{"compound": "AcOH", "space_group": "R3̄m", "system": "nitrogen incorporated on the oxygen sublattice, 1 in every 8 substituted", "method": "HISS", "calculated gap between filled and empty levels [eV]": 2.432, "net spin moment of the cell [μB]": 1, "largest spin moment on one atom [μB]": 0.803}
{"compound": "Sn₄Ir₃RhCa₂", "space_group": "P4̄m2", "system": "neutral tin vacancy defect (site 1 of 3), cell size N_atoms = 30", "method": "r2SCAN meta-GGA", "mean outward shift of the defect site's first shell of neighbours [Å]": 0.039, "largest shift of a host atom [Å]": 0.163}
{"compound": "L12 Ni₃Mn", "space_group": "Pm3̄m", "system": "titanium incorporated on the nickel sublattice, 1 in every 24 substituted", "method": "r2SCAN+rVV10", "remark": "doubtful", "substitution energy [eV]": -0.4}
{"compound": "(100) ordered InP₀.₄As₀.₆ surface", "space_group": "C2", "system": "t_film = 9.5 Å", "method": "r2SCAN meta-GGA", "ionization potential [eV]": 4.8}
{"compound": "(100) Al₇Cu₂Ca₃ surface", "space_group": "C2/m", "system": "t_film = 9.0 Å", "method": "r2SCAN meta-GGA", "work function [eV]": 3.5}
{"compound": "MoVF₆", "space_group": "R3̄", "system": "neutral antisite molybdenum on the vanadium sublattice, cell size N_atoms = 32", "method": "DFT-LDA", "remark": "doubtful", "net spin moment of the cell [μB]": 9, "largest spin moment on one atom [μB]": 2.254}
{"compound": "Pd₆MnTi", "space_group": "P4/mmm", "system": "neutral titanium vacancy defect, 32-atom supercell, elemental reference states", "method": "PET-OMat-S (machine-learned potential)", "defect formation energy [eV]": 3.9}
{"compound": "Mo2SeTe3", "space_group": "C2/m", "method": "r2SCAN+rVV10", "mean spacing of the layers [Å]": 7.004}
{"compound": "(112̄0) TlAcSe₂ surface", "space_group": "R3̄m", "system": "t_film = 11.3 Å", "method": "HSE06 hybrid DFT", "calculated band gap [eV]": 1.9}
{"compound": "ordered W₀.₇₅Mo₀.₂₅Se₂", "space_group": "P6̄m2", "system": "sulfur incorporated on the selenium sublattice (site 4 of 4), 1 in every 24 substituted", "method": "HSE06+D3(BJ)", "calculated widest gap near the Fermi level [eV]": 1.465, "calculated gap between filled and empty levels [eV]": 1.465}
{"compound": "AlScGe", "space_group": "I4/mmm", "system": "silicon incorporated on the germanium sublattice, 1 in every 10 substituted", "method": "PET-OMat-S (machine-learned potential)", "substitution energy [eV]": 0.1}
{"compound": "MoTaSe₄", "system": "chlorine incorporated on the selenium sublattice (next to 3 Ta) in a sheet, 1 in every 24 substituted", "method": "DFT (PBEsol)", "work function [eV]": 5.2}
{"compound": "Sc₄GeO₈", "space_group": "C2/m", "method": "HSEsol", "calculated band gap [eV]": 5.1}
{"compound": "Zr2NbCo4Ge4", "space_group": "Imm2", "method": "HSE06 hybrid DFT", "volume [Å³ per atom]": 14}
{"compound": "Ba2PoMnO6", "space_group": "Fm-3m", "system": "(110) surface, 11.6 Å film", "method": "vdW-DF-C09", "remark": "not the ground state; doubtful: it includes the strain energy of another functional's geometry", "surface energy [J/m²]": 1.5}
{"compound": "(100) MnSrGe surface", "space_group": "P4/nmm", "system": "t_film = 4.0 Å", "method": "DFT (PBEsol)", "work function [eV]": 3.5}
{"compound": "MnBiSe2Br", "system": "(001) film, about 13 Å thick, with In for the outermost Bi", "method": "DFT-LDA", "density of states within about 0.2 eV of the Fermi level [states/eV per atom]": 0.318, "spin polarisation near the Fermi level [%]": 98.83, "largest spin moment on one atom [μB]": 3.951}
{"compound": "(110) Co₂TiSc surface", "space_group": "P4/mmm", "system": "t_film = 4.2 Å", "method": "PBEsol+DMFT", "largest lasting moment of a d shell in the paramagnet [μB]": 0.202, "largest instantaneous moment of a d shell [μB]": 1.638, "mass enhancement of the quasiparticles": 1.310}
{"compound": "awaruite (FeNi₃)", "method": "r2SCAN meta-GGA", "density of states within about 0.4 eV of the Fermi level [states/eV per atom]": 0.603, "spin polarisation near the Fermi level [%]": -60.24, "largest spin moment on one atom [μB]": 3.210, "experiment": "ordered moment = 2.75 μB (for Fe, neutron diffraction)"}
{"compound": "Sc₂Te", "system": "film with its surfaces parallel to the (100) planes, around 8 angstroms thick, outermost scandium swapped out for aluminum", "method": "r2SCAN meta-GGA", "work function [eV]": 3.5}
{"compound": "GaIn₂As₂Sb", "space_group": "Pmm2", "system": "neutral arsenic vacancy defect (site 3 of 4), cell size N_atoms = 24", "method": "r2SCAN meta-GGA", "mean outward shift of the defect site's first shell of neighbours [Å]": -0.278, "largest shift of a host atom [Å]": 0.464}
{"compound": "(010) KCl₂ surface", "space_group": "C2/m", "system": "t_film = 8.7 Å", "method": "r2SCAN meta-GGA", "ionization potential [eV]": 6.2}
{"compound": "(112̄0) GaAgTe₂ surface", "space_group": "R3m", "system": "t_film = 4.4 Å", "method": "HSE06 hybrid DFT", "calculated smallest direct gap [eV]": 2.700, "experiment": "bulk GaAgTe2 (chalcopyrite, I-42d): band gap = 1.32 eV (direct)"}
{"compound": "Cs2CaCl2I2", "space_group": "I4/mmm", "system": "(100) surface, 8.1 Å film", "method": "HSE03", "remark": "doubtful: it includes the strain energy of another functional's geometry", "surface energy [J/m²]": 0.2}
{"compound": "AlZn₃Ca₂", "space_group": "P6₃/mmc", "system": "gold incorporated on the zinc sublattice, 1 in every 18 substituted", "method": "r2SCAN meta-GGA", "density of states within about 0.4 eV of the Fermi level [states/eV per atom]": 0.370}
{"compound": "ordered In₀.₅Ga₀.₅Se", "space_group": "Pmma", "system": "two-dimensional (2D) nanosheet, 1L", "method": "r2SCAN+D4", "electron affinity [eV]": 4.0}
{"compound": "MgSnP", "system": "(100) film, about 9 Å thick (on the ordered crystal's own axes), with Cd for the outermost Mg", "method": "mTASK", "calculated band gap [eV]": 0.0}
{"compound": "Ti3VTe8", "space_group": "R-3m", "system": "sheet, 1 layer", "method": "HSE06+D3(BJ)", "remark": "doubtful: the cells may be in different spin or electronic states, so their differences needn't come from the stated change", "spin polarisation near the Fermi level [%]": 19.84, "largest spin moment on one atom [μB]": 1.991}
{"compound": "RuCoNiAl", "system": "(100) film, about 7 Å thick, with Ti for the outermost Al", "method": "DFT (PBEsol)", "density of states within about 0.2 eV of the Fermi level [states/eV per atom]": 1.376, "spin polarisation near the Fermi level [%]": -35.57, "largest spin moment on one atom [μB]": 1.523}
{"compound": "(100) SnCs₂Cl₄Br₂ surface", "space_group": "I4/mmm", "system": "t_film = 3.8 Å", "method": "N12", "calculated band gap [eV]": 2.6}
{"compound": "EuZn2Sn2", "space_group": "P4/nmm", "system": "(100) surface, 4.5 Å film", "method": "r2SCAN meta-GGA", "work function [eV]": 4.0}
{"compound": "Tl₃NaBr₄", "space_group": "Cmmm", "system": "tellurium incorporated on the bromine sublattice (next to 2 Na and 4 Tl), doped with 12.5% tellurium", "method": "DFT (PBEsol)", "remark": "doubtful", "net spin moment of the cell [μB]": 0.218, "largest spin moment on one atom [μB]": 0.076}